Calculated properties

HgZnTe2 (space group R3m), +3% biaxial strain in the (0001) plane by PBEsol => a 4.580 Å, c-axis length 21.39 Å, calculated density 6.682 g/cc, mean nearest-neighbour distance 2.703 Å, min. Hg–1NN distance 2.814 Å, longest Hg–X distance (X = first-shell neighbor) 2.817 Å
CoAuNi₂Si₄ (space group Pm), -3% (001) biaxial strain, out-of-plane dimension fixed by PBEsol => D(E) averaged from about 0.2 eV below to about 0.2 eV above EF 0.290 states/eV per atom, mean in-plane stress σ∥ (positive = tensile) -14.67 GPa
BaSrHfTiO6 (space group Pmm2) by PBEsol => a 5.678 Å, lattice constant b 5.684 Å, c-axis length 4.113 Å, calculated density 6.847 g/cc, mean nearest-neighbour distance 2.109 Å
HfTiO₄ (hafnium titanate) (space group Pc) by PBE (remark: doubtful) => directional harmonic mean hole mass ⟨1/mh*⟩⁻¹ 2.878 m_0
YSi₂TaO₈ (space group I4̄m2) by PBE => directional harmonic mean hole mass ⟨1/mh*⟩⁻¹ 2.529 m_0, Hill-averaged shear modulus GH 94.59 GPa, E_VRH 245.1 GPa, C11 372.9 GPa, C12 53.06 GPa
Sr₂HfNbO₆ (space group P4/mmm) by PBEsol => cell volume per atom 13.3 Å³ per atom
Al₃As₂Sb (space group C222) by PBE0@PBE => calculated bandgap energy 2.12 eV
Ge₃Si₃N₈ (space group P6̄), +1.2% (0001) biaxial strain by PET-OMAD-S (machine-learned potential) => energy relative to the unstrained structure 4.454 meV atom⁻¹, mean in-plane stress σ∥ (positive = tensile) 5.228 GPa
SiGe2N4 (space group P21/m) by HSE06@PBE => calculated direct band gap 4.513 eV
WSbI (space group P6̄m2) by rev-vdW-DF2 => cell volume per atom 24.1 Å³ per atom
Zr₂Rh (space group I4/mcm), -1.5% (001) biaxial strain by PET-OMat-S (machine-learned potential) => cell volume per atom 19.9 Å³ per atom
TaNbRu₂ (space group P4mm), +4.5% (110) biaxial strain, out-of-plane dimension fixed by PBEsol => D(E) averaged from about 0.4 eV below to about 0.4 eV above EF 0.826 states/eV per atom, energy relative to the unstrained structure 94.25 meV atom⁻¹, mean in-plane stress σ∥ (positive = tensile) 19.37 GPa
BaCO₃ (barium carbonate) (space group R3m) by PBE => cell volume per atom 16.2 Å³ per atom [measured: BaCO3 (Pnma): volume = 15.22 Å³/atom (diffraction)]
alpha-aluminum arsenate, +2% (0001) biaxial strain by HSE03 => calculated bandgap energy 5.36 eV
Mn₆AgAlC₂ (space group P4/mmm) by r²SCAN => D(E) averaged from about 0.2 eV below to about 0.2 eV above EF 0.422 states/eV per atom, spin polarization ratio near the Fermi energy -16.47 %, maximum atom-resolved spin moment 3.111 μB
ZnTlGaO4 (space group R3m), at 3 GPa by PBEsol => cell volume per atom 12.1 Å³ per atom
GeTe, sheet, +1% biaxial strain in its plane by WC => ionization potential (IP) 4.24 eV
InGaAl2O6 (space group Cm) by PBE => heat of formation -2.31 eV per atom
MgTa₂O₆ (magnesium tantalate) (space group P4₂/mnm), uniaxially strained by +1.6% along [001], zero transverse strain by PBE => directional harmonic mean hole mass ⟨1/mh*⟩⁻¹ 1.833 m_0
klockmannite copper(II) selenide (space group P6₃/mmc), +2% axial strain in the [0001] direction by PBE+D4 => D(E) averaged from about 0.4 eV below to about 0.4 eV above EF 0.329 states/eV per atom
rutile niobium dioxide by PBE => cell volume per atom 12.0 Å³ per atom [measured: NbO2 (I41/a): volume = 11.72 Å³/atom (diffraction)]
Fe₂CoPd₂Ni (space group Amm2), +1.5% axial strain in the [010] direction by EAM (force field) => energy relative to the unstrained structure 0.742 meV atom⁻¹, axial stress under uniaxial loading (tensile positive) 1.284 GPa
CaZnCl₄, 2D form, constrained to the CaCdCl₄ lattice by PBE => conduction band minimum below the vacuum level 4.07 eV
Cd₂ZnSeTe₂ (space group Imm2) by r²SCAN => calculated direct band gap 1.049 eV
Zn₂Sn₂Se₃Te₃ (space group Cm) by PBE+D3(BJ) => cell volume per atom 27.9 Å³ per atom
Ga₄Te₂SeS, 2D form, isotropic in-plane strain of +1.2% by HSE06@PBE (remark: doubtful) => conduction band minimum below the vacuum level 3.67 eV
simple cubic Bi (space group Pm-3m) by PBE+D4 (remark: doubtful) => D(E) averaged from about 0.4 eV below to about 0.4 eV above EF 0.600 states/eV per atom, energy per atom referenced to the Cmce structure 16.83 meV atom⁻¹
PtNi₅ (space group P2/m), +0.75% axial strain in the [010] direction by MEAM (force field) => cell volume per atom 11.8 Å³ per atom
Ga3AlO6 (space group Cm) by PBEsol => a 12.20 Å, lattice constant b 3.024 Å, c-axis length 5.767 Å, calculated density 5.333 g/cc, mean nearest-neighbour distance 1.837 Å, conventional-cell β 103.6 degrees
Zr₄HfO₁₀ (space group Immm) by SevenNet-l3i5 (machine-learned potential) => heat of formation -3.31 eV per atom
LuBa2Cu3O6 (space group P4/mmm), +2.4% uniaxial strain along [001] by PBE (remark: doubtful) => D(E) averaged from about 0.4 eV below to about 0.4 eV above EF 0.262 states/eV per atom
TaW (space group Cmmm) by PBEsol => D(E) averaged from about 0.4 eV below to about 0.4 eV above EF 0.728 states/eV per atom